{"formula": "C14H16Cl2N2O6", "sg": "P-1", "case": "at 0.5 GPa", "xc": "GW (G0W0@r2SCAN)", "theoretical energy band gap [eV]": 4.06}
{"formula": "SbNO", "sg": "I212121", "xc": "SevenNet-l3i5 (machine-learned potential)", "GH [GPa]": 11.31, "modulus of elasticity (Hill average) [GPa]": 29.04, "Poisson's ratio (Hill)": 0.284, "polycrystalline P-wave velocity [km/s]": 3.023, "polycrystalline transverse sound velocity [km/s]": 1.659, "θD from elastic constants [K]": 201.4}
{"formula": "ScInS2", "sg": "R3m", "case": "external pressure of 1 GPa", "xc": "HSE06", "theoretical minimum direct energy gap [eV]": 2.145}
{"formula": "Cd2Zn2SeTe3", "sg": "P-4m2", "xc": "MACE-MPA-0 (machine-learned potential)", "K0 [GPa]": 42}
{"formula": "ordered Cd0.5Zn0.5Se", "sg": "Pna2_1", "case": "at the lattice parameters of CdZnS2", "xc": "PBE0", "theoretical minimum direct energy gap [eV]": 3.050, "experiment": "unstrained Cd0.5Zn0.5Se (alloy, F-43m): band gap 2.1 eV (experimental value quoted from Adachi's 2009 compilation)"}
{"formula": "HfTa4MoSi4", "sg": "P4/m", "xc": "PBEsol+DMFT", "largest persistent d-electron local moment in the paramagnet [μB]": 0.254, "maximum equal-time d-shell moment [μB]": 1.768, "m*/m_band": 1.072}
{"formula": "C18H12N4", "sg": "P-1", "xc": "HSE06+D3(BJ)", "remark": "doubtful", "directional harmonic mean hole mass ⟨1/mh*⟩⁻¹ [m_0]": 0.768}
{"formula": "Cu3AsS4", "sg": "P-43m", "case": "+2% biaxial strain in the (111) plane", "xc": "PET-MAD-S 1.6 (machine-learned potential)", "energy difference ΔE with respect to the unstrained lattice [meV atom⁻¹]": 6.897, "direction-averaged in-plane stress σip (positive for tension) [GPa]": 2.898}
{"formula": "ordered SnS1.5Te0.25Se0.25", "sg": "Pm", "xc": "vdW-DF2", "remark": "doubtful: it includes the strain energy of another functional's geometry", "ΔHf [eV/atom]": -0.19}
{"formula": "Ge2Bi2Te5", "sg": "Cm", "xc": "GLLB-SC", "theoretical energy band gap [eV]": 0.60}
{"formula": "Li3AsO4", "sg": "P-43n", "case": "+3% biaxial strain in the (001) plane", "xc": "PBE0-1/3", "theoretical minimum direct energy gap [eV]": 7.454, "median of the energy distribution of optical transitions [eV]": 13.86}
{"formula": "PdNS2F6", "sg": "Cmmm", "xc": "vdW-DF-C09", "remark": "doubtful: it includes the strain energy of another functional's geometry", "ΔHf [eV/atom]": -1.09}
{"formula": "TiW2Mn", "sg": "P4/nmm", "case": "biaxial ε∥ = -1.2%, (001) plane", "xc": "MGGAC", "theoretical energy band gap [eV]": 0.00}
{"formula": "TiPtSe2Te2", "sg": "P3m1", "xc": "MS-B86bl", "density of electronic states g(E) within roughly 0.2 eV on either side of the Fermi level [states/eV per atom]": 0.299}
{"formula": "AgInSe2", "sg": "P4_2/m", "xc": "SevenNet-0 (machine-learned potential)", "ΔHf [eV/atom]": -0.36, "experiment": "AgInSe2 (I-42d): formation enthalpy -241.8 kJ/mol"}
{"formula": "NbMo3Se5Te3", "sg": "P3m1", "xc": "SCAN", "net magnetization [μB per atom]": 0.07}
{"formula": "SrOsF6", "sg": "R-3", "case": "at the lattice parameters of BaOsF6", "xc": "r2SCAN-L", "largest local spin magnetic moment μ_spin [μB]": 1.568}
{"formula": "TaPd", "sg": "P4/nmm", "xc": "EAM (force field)", "remark": "doubtful: it relaxed to a cell whose proportions differ from the given one's by over 8%", "atomic volume [Å^3/atom]": 17.1}
{"formula": "ordered GaI0.5Br0.5", "sg": "C2/m", "case": "biaxial ε∥ = -1.6%, (001) plane", "xc": "HSE06+D3", "unit cell dimension a [Å]": 8.782, "cell length b [Å]": 4.548, "c [Å]": 14.64, "ρ [g/cm³]": 4.053, "average nearest-neighbor distance ⟨dNN⟩ [Å]": 2.543, "distance from bromine to the closest atom in its first coordination shell [Å]": 2.554}
{"formula": "Cs2PbHfSe4", "sg": "P2/m", "xc": "PET-OMat-S (machine-learned potential)", "remark": "without LO-TO splitting", "ω_max(Γ) [1/cm]": 174}
{"formula": "W2Se", "sg": "C2/m", "xc": "r2SCAN", "ΔHf [eV/atom]": 0.11}
{"formula": "RbInAsH", "sg": "P6_3mc", "xc": "LDA", "remark": "without LO-TO splitting", "ω_max(Γ) [1/cm]": 1527}
{"formula": "V4ZnC2As", "sg": "P-6m2", "xc": "HSE12s", "theoretical energy band gap [eV]": 0.00}
{"formula": "SrIrNi", "sg": "Imma", "case": "+0.8% uniaxial strain along [100]", "xc": "LDA", "density of electronic states g(E) within roughly 0.2 eV on either side of the Fermi level [states/eV per atom]": 0.766}
{"formula": "HfZrSiP", "sg": "P-6m2", "xc": "PBEsol", "atomic volume [Å^3/atom]": 18.4}
{"formula": "SnO2", "sg": "I-42d", "xc": "PBEsol", "remark": "without LO-TO splitting", "ω_max(Γ) [1/cm]": 787, "experiment": "SnO2 (rutile (cassiterite), P42/mnm): highest zone-centre phonon 773 cm⁻¹ (Raman)"}
{"formula": "Cr4CP3", "sg": "C2", "case": "external pressure of 8 GPa", "xc": "PET-MAD-S 1.6 (machine-learned potential)", "atomic volume [Å^3/atom]": 10.5}
{"formula": "C8H6N2O2Te4", "sg": "P-1", "xc": "r2SCAN+D4", "atomic volume [Å^3/atom]": 14.7}
{"formula": "C7H9NO2S", "sg": "P1", "xc": "HISS", "theoretical energy band gap [eV]": 5.48}
{"formula": "post-perovskite Fe2O3", "sg": "Cmcm", "case": "-2.4% biaxial strain in the (010) plane", "xc": "r2SCAN", "atomic volume [Å^3/atom]": 9.3, "experiment": "unstrained Fe2O3 (R-3c): volume 10.09 Å³/atom (diffraction)"}
{"formula": "RuCo4Ni3", "sg": "Pmm2", "xc": "AM05", "density of electronic states g(E) within roughly 0.2 eV on either side of the Fermi level [states/eV per atom]": 1.279, "spin polarization near the Fermi level [%]": -34.51, "largest local spin magnetic moment μ_spin [μB]": 1.701}
{"formula": "Mn3CoIn4", "sg": "P4/mmm", "xc": "AM05", "theoretical energy band gap [eV]": 0.00}